DFT results

Q: What does r2SCAN give for NaSr$_2$AsO$_4$ (Pmn2$_1$)?
A: The incompressibility is 66 GPa.

Task: estimate the r2SCAN result for orthorhombic dicalcium stannide.
Answer: incompressibility 33 GPa

Q: What does r2SCAN+U give for AgFeO<sub>8</sub>W<sub>2</sub> (P2/c)?
A: The total magnetic moment per atom is 0.00 μB/atom.

Task: estimate the r2SCAN result for Ba<sub>21</sub>F<sub>48</sub>Tl<sub>2</sub> (Immm).
Answer: total magnetic moment per atom 0.00 μB/atom

Task: estimate the r2SCAN result for PbPt (P6<sub>3</sub>/mmc).
Answer: G 34 GPa and Young modulus 92 GPa

Q: What does HSE06 give for Cs<sub>2</sub>Li<sub>4</sub>SSe<sub>2</sub> (I4/mmm)?
A: The calculated energy gap is 3.43 eV.

Task: estimate the r2SCAN result for As<sub>3</sub>Ge<sub>5</sub>Pt<sub>8</sub>Se<sub>8</sub> (P1).
Answer: formation enthalpy -0.55 eV/atom

Q: What does r2SCAN+rVV10 give for the (10-12) surface of Sc5ZrN4 (P-3m1)?
A: The electron work function is 3.01 eV.

Q: What does PBEsol give for the Mo<sub>2</sub>NZn (10-11) surface (P6<sub>3</sub>/mmc)?
A: The specific surface energy is 2.04 J m-2.

Q: What does r2SCAN+rVV10 give for O<sub>3</sub>Rb<sub>2</sub>Sn<sub>2</sub> (I2<sub>1</sub>3)?
A: The total magnetic moment per atom is 0.00 μB/atom.

Q: What does r2SCAN give for Hf9GeTe17 (P3m1)?
A: The volume per atom is 31.6 Å³/atom.

Task: estimate the r2SCAN result for CaCeLa<sub>4</sub>Nb<sub>6</sub>O<sub>24</sub> (P-1).
Answer: formation enthalpy -3.36 eV/atom

Task: estimate the HSE06 result for MgS<sub>5</sub>Zn<sub>4</sub> (Imm2).
Answer: calculated energy gap 3.31 eV

Q: What does r2SCAN give for the B2 CoHf (210) surface (Pm-3m)?
A: The specific surface energy is 2.53 J m-2.

Q: What does HSE06 give for BiLaO<sub>6</sub>Sc<sub>2</sub> (Pmc2<sub>1</sub>)?
A: The calculated energy gap is 4.51 eV.

Task: estimate the r2SCAN result for the (001) surface of Zn3CoSe4 (P-4m2).
Answer: specific surface energy 0.60 J m-2

Task: estimate the r2SCAN result for filled skutterudite As<sub>12</sub>Fe<sub>4</sub>Pr (remark: 4f moments left out; the magnetic order is undecided).
Answer: maximum local magnetic moment 0.38 Bohr magnetons, μ<sub>0M</sub> 0.04 T, magnitude of the spin polarisation P at the Fermi energy 96 % and magnetic energy difference ΔE = E<sub>other</sub> − E<sub>FM</sub> (lowest-energy other order) 1 meV per magnetic atom
In the lab, it shows an ordered moment of 1.59 μB (filled skutterudite, for Pr, 2 K, in 0.5 T along [001]) and a saturation moment per atom of 0.1353 μB (filled skutterudite, LaFe4P12 type, single crystal, 2 K, SQUID magnetometry).

Q: What does r2SCAN give for InPO<sub>4</sub> (indium orthophosphate) (I4<sub>1</sub>/amd)?
A: The calculated energy gap is 3.97 eV.
Experimentally, InPO4 (orthorhombic, Cmcm) has a band gap of 4.5 eV.

Q: What does r2SCAN give for CaGeMg (Pnma)?
A: The calculated direct gap E<sub>g</sub>^dir is 0.28 eV.

Task: estimate the HSE06, as a correction to r2SCAN+rVV10 result for the B<sub>6</sub>O<sub>12</sub>Pu (0001) surface (R-3).
Answer: IP_HSE06 8.51 eV and hybrid-functional (HSE06) electron affinity at the most stable facet 6.05 eV

Q: What does r2SCAN+rVV10 give for Cs<sub>2</sub>HgTe (Fm-3m)?
A: The incompressibility is 15 GPa.

Task: estimate the r2SCAN+rVV10 result for Li<sub>2</sub>S<sub>12</sub>W<sub>5</sub> (P2).
Answer: G 17 GPa and Young modulus 44 GPa

Q: What does r2SCAN give for Ta2NiRu (Cmcm)?
A: The volume per atom is 15.0 Å³/atom.

Task: estimate the r2SCAN result for LaZn3As3 (P63/mmc).
Answer: volumetric mass density 5.90 g/cc and E<sub>hull</sub> (compound itself excluded from the hull) 11 meV atom⁻¹

Task: estimate the PBEsol result for Li2ZnTi3O8 (P4332).
Answer: volume per atom 10.5 Å³/atom

Q: What does r2SCAN give for Fe<sub>13</sub>O<sub>20</sub> (P2<sub>1</sub>/c) (element: O)?
A: The formation energy of a surface O vacancy is 2.46 eV.

Q: What does r2SCAN give for Ta17Sb3Se4 (Cmm2)?
A: The total magnetic moment per atom is 0.00 μB/atom.

Task: estimate the r2SCAN+rVV10 result for As<sub>6</sub>In<sub>2</sub>Sr<sub>9</sub>Te<sub>3</sub> (Aem2).
Answer: volume per atom 32.3 Å³/atom

Q: What does r2SCAN give for MgIn10Se10S6 (Cm)?
A: The electronic dielectric permittivity ε<sub>el</sub> (r2SCAN meta-GGA) is 7.67.

Task: estimate the r2SCAN result for CsNbO<sub>6</sub>Te (Imma).
Answer: formation enthalpy -2.08 eV/atom

Task: estimate the r2SCAN result for NdIr4B4 (P42/n).
Answer: volumetric mass density 13.63 g/cc, E<sub>hull</sub> (compound itself excluded from the hull) -29 meV atom⁻¹ and density of states at the Fermi level 0.26 per eV per atom

Task: estimate the r2SCAN result for V<sub>2</sub>CH<sub>2</sub> (P-3m1).
Answer: incompressibility 227 GPa